{"compound": "C2Si3", "space_group": "Cm", "method": "PBEsol", "volume [Å³ per atom]": 11.7}
{"compound": "W4Mo", "space_group": "Fmmm", "system": "+1.6% uniaxial strain along [010]", "method": "HSE06", "volume [Å³ per atom]": 15.9}
{"compound": "Au5Mn", "space_group": "P-62m, no. 189", "system": "at 6 GPa", "method": "MACE-MPA-0 (machine-learned potential)", "volume [Å³ per atom]": 17.0}
{"compound": "InAu5P", "space_group": "P4/mmm, no. 123", "method": "AM05", "volume [Å³ per atom]": 17.9}
{"compound": "Rh3Zr2Y", "space_group": "P4/mmm, no. 123", "method": "PET-OMat-S (machine-learned potential)", "volume [Å³ per atom]": 18.8}
{"compound": "ordered KLi2P0.5Sb0.5", "space_group": "Pmm2, no. 25", "method": "optPBE-vdW", "volume [Å³ per atom]": 24.8}
{"compound": "Hg4CdS3Se2", "space_group": "I4mm", "method": "HSE06", "volume [Å³ per atom]": 21.9}
{"compound": "LaMo5", "space_group": "P4/mmm", "method": "PET-OMAD-S (machine-learned potential)", "volume [Å³ per atom]": 17.5}
{"compound": "CaCN2 (calcium cyanamide)", "space_group": "R-3m, no. 166", "method": "r2SCAN", "volume [Å³ per atom]": 14.6, "observed": "volume = 14.54 Å³/atom (diffraction)"}
{"compound": "In2Ru3Ta", "space_group": "P4/mmm, no. 123", "method": "PET-MAD-S 1.6 (machine-learned potential)", "volume [Å³ per atom]": 16.3}
{"compound": "KCaBr3", "space_group": "Cmcm", "method": "r2SCAN", "volume [Å³ per atom]": 32.4}
{"compound": "BeZn3Te4", "space_group": "P-4m2", "system": "-2.4% biaxial strain in the (100) plane", "method": "LDA", "volume [Å³ per atom]": 24.9}
{"compound": "ordered Cd0.5Zn0.5GeBi2", "space_group": "I-4, no. 82", "method": "MACE-MPA-0 (machine-learned potential)", "volume [Å³ per atom]": 33.9}
{"compound": "AlPd2Mg", "space_group": "P4/mmm, no. 123", "method": "PET-OMat-S (machine-learned potential)", "volume [Å³ per atom]": 15.4}
{"compound": "Ga2AgHf", "space_group": "P4/mmm, no. 123", "method": "LDA", "volume [Å³ per atom]": 16.3}
{"compound": "Cu2Pd", "space_group": "P-3m1, no. 164", "method": "LDA", "volume [Å³ per atom]": 12.2}